{"formula": "monoclinic MnSbS", "sg": "P21/c", "xc": "PBE", "elastic shear modulus [GPa]": 70, "E [GPa]": 170}
{"formula": "AuCl", "sg": "P42/ncm", "xc": "HSE06", "calculated minimum vertical gap between the valence and conduction bands [eV]": 2.97}
{"formula": "triclinic InWO4", "sg": "P-1", "xc": "r²SCAN", "heat of formation [eV/atom]": -2.04}
{"formula": "monoclinic Sr2BiRuO6", "sg": "C2/m", "xc": "r²SCAN", "net spin moment [μ_B/atom]": 0.00}
{"formula": "cubic TlNiCl3", "sg": "Pm-3m", "xc": "r2SCAN+rVV10", "crystallographic density D_x [g/cm^3]": 5.62, "energy above the lowest-energy combination of other phases [meV atom⁻¹]": 33, "cohesion energy [eV/atom]": 3.38}
{"formula": "Li3CoFeO5", "sg": "P21", "xc": "r2SCAN+U", "net spin moment [μ_B/atom]": 0.00}
{"formula": "C54-TiSi2", "xc": "r²SCAN", "heat of formation [eV/atom]": -0.52, "lab value": "formation enthalpy = -170.9 kJ/mol (powder, high-temperature calorimetry)"}
{"formula": "NiAs-type IrSb", "xc": "r²SCAN", "incompressibility [GPa]": 178}
{"formula": "orthorhombic CaCuO2", "sg": "Cmmm", "xc": "r²SCAN", "volume per atom [Å³/atom]": 11.7}
{"formula": "hexagonal SrRu3B2", "sg": "P6/mmm", "case": "spin polarization neglected", "xc": "r²SCAN", "crystallographic density D_x [g/cm^3]": 8.42, "cohesion energy [eV/atom]": 5.70, "DOS at E_F [per eV per atom]": 0.91}
{"formula": "cubic CsLiSn2", "sg": "Fd-3m", "xc": "GLLB-SC", "calculated difference between the direct and fundamental band gaps (GLLB-SC) [eV]": 0.18}
{"formula": "monoclinic CsSbI6", "sg": "C2/c", "xc": "r2SCAN+rVV10", "crystallographic density D_x [g/cm^3]": 4.94, "energy above the lowest-energy combination of other phases [meV atom⁻¹]": 75, "cohesion energy [eV/atom]": 2.13}
{"formula": "Ca2MnOsO6", "sg": "P21/m", "xc": "r²SCAN", "volume per atom [Å³/atom]": 11.3}
{"formula": "Tl2Hg3S4", "sg": "C2", "xc": "r2SCAN+rVV10", "heat of formation [eV/atom]": -0.28}
{"formula": "rhombohedral Cs3Ag3P2", "sg": "R-3m", "xc": "PBE", "heat of formation [eV/atom]": -0.34}
{"formula": "orthorhombic Ba2AuN", "sg": "Pbcm", "xc": "r2SCAN+rVV10", "incompressibility [GPa]": 38}